Calculated properties

## tetragonal SrAg6As2 in #123, at 12 GPa
OFR2 results
volume: 17.4 Å³ per atom

## CaSn2Te3 in P-3m1
r2SCAN results
formation energy: -0.78 eV per atom

## tetragonal Hf2Ni2Au in #127
SevenNet-l3i5 (machine-learned potential) results
bulk modulus: 161 GPa

## Au3BiSe4 in C2/m
PET-OMAD-S (machine-learned potential) results
volume: 22.3 Å³ per atom

## rhombohedral Sc3IrO6 in #148
HSE06 results
computed band gap: 3.87 eV

## hexagonal KYbSe2 in #194
r2SCAN results
volume: 28.0 Å³ per atom
observed: KYbSe2 (R-3m): volume 27.68 Å³/atom (293 K, diffraction)

## triclinic C10H3Br2Cl2IN2 in #1
r2SCAN+D3(BJ) results
lattice constant a: 6.865 Å
lattice constant b: 9.053 Å
lattice constant c: 11.76 Å
density: 2.538 g/cm³
mean distance to the nearest neighbour: 1.403 Å
shortest distance from N to its first shell of neighbours: 1.319 Å
observed: a = 6.89, b = 9.064, c = 11.774 Å (single crystal, 110 K, single-crystal X-ray diffraction, on the paper's own axes)

## orthorhombic SrSc2O4 in #40
HSE06 results
computed smallest direct gap: 5.078 eV
hole mass (harmonic mean over directions): 3.858 m_e

## trigonal CoNi2 in #164
PBEsol results
volume: 10.4 Å³ per atom

## rhombohedral CsRhS2 in #160
HSE06 results
formation energy: -0.88 eV per atom

## hexagonal TaCoSn in #189
r2SCAN results
computed band gap: 0.00 eV

## triclinic Pd2Si5GeP4 in #1
PBEsol0 results
computed band gap: 0.96 eV

## cubic K3NaNb4O12 in #229, biaxial ε∥ = -3.6%, (111) plane
GLLB-SC results
remark: doubtful: the result may have an error that comes from the set-up or the analysis
mean electron effective mass: 0.52 electron masses

## Au2InBi in Pmmm
HSE06 results
volume: 24.6 Å³ per atom

## orthorhombic PdB in #63
r2SCAN results
density of states within about 0.2 eV of the Fermi level: 0.361 states/eV per atom
mean Fermi velocity: 5.609 10⁵ m/s

## orthorhombic Pb3MgS4 in #65
MACE-MPA-0 (machine-learned potential) results
bulk modulus: 53 GPa

## trigonal Ba3CaPb2O8 in #164
HSE06 results
computed band gap: 3.40 eV

## rhombohedral Sr3Sb2O8 in #166
PBEsol results
remark: doubtful
hole mass (harmonic mean over directions): 2.335 m_e

## orthorhombic SnGe2SiO8 in #65, under uniaxial strain of +0.8% in the [010] direction
r2SCAN results
lattice constant a: 6.223 Å
lattice constant b: 6.387 Å
lattice constant c: 5.833 Å
density: 6.017 g/cm³
mean distance to the nearest neighbour: 1.859 Å
shortest distance from Ge to its first shell of neighbours: 1.901 Å

## Sc2PSe in Pmmn, +0.75% biaxial strain in the (001) plane
r2SCAN+SOC results
density of states within about 0.2 eV of the Fermi level: 0.342 states/eV per atom

## monoclinic ZnN6 in #5
HSE06 results
volume: 14.9 Å³ per atom

## tetragonal CaPdIn6 in #123
PBEsol results
formation energy: -0.29 eV per atom

## ThSF2 in Pmmn
PBEsol results
transverse speed of sound in a polycrystal: 2.482 km/s
elastic Debye temperature: 330.0 K

## C15 HfW2 in #227
HSE06 results
computed band gap: 0.00 eV